{"compound": "Ba3BN2I3", "space_group": "P21/m", "method": "r2SCAN+rVV10", "magnetic moment [μB per atom]": 0.00}
{"compound": "AlRhO3", "space_group": "R-3", "method": "r2SCAN meta-GGA", "atomic volume [Å3/atom]": 9.6}
{"compound": "L12 PdCu3", "method": "GGA-PBEsol", "electron–phonon coupling constant times mean square phonon energy [meV²]": 47, "logarithmic average phonon frequency ω_log [meV]": 16.6}
{"compound": "Heusler MgNi2In", "method": "anisotropic Eliashberg theory in r2SCAN", "superconducting transition temperature from anisotropic Eliashberg theory with the r2SCAN functional [K]": 0.0}
{"compound": "zinc cadmium selenocyanate", "space_group": "I-4", "method": "r2SCAN meta-GGA", "calculated density [g/cc]": 3.21, "decomposition energy (negative if stable) [meV per atom]": 346, "E_coh [eV per atom]": 4.34, "measured": "density = 3.338 g/cm³ (tetragonal, single crystal, X-ray density)"}
{"compound": "Cs2Zn10P3Br13", "space_group": "Cm", "method": "r2SCAN+rVV10", "atomic volume [Å3/atom]": 28.4}
{"compound": "PbSn4SiO4(PO4)2", "space_group": "Cc", "method": "r2SCAN+rVV10", "E_form [eV per atom]": -2.07}
{"compound": "PaAs2", "space_group": "P4/nmm", "method": "r2SCAN meta-GGA", "atomic volume [Å3/atom]": 21.9, "measured": "volume = 21.33 Å³/atom (diffraction)"}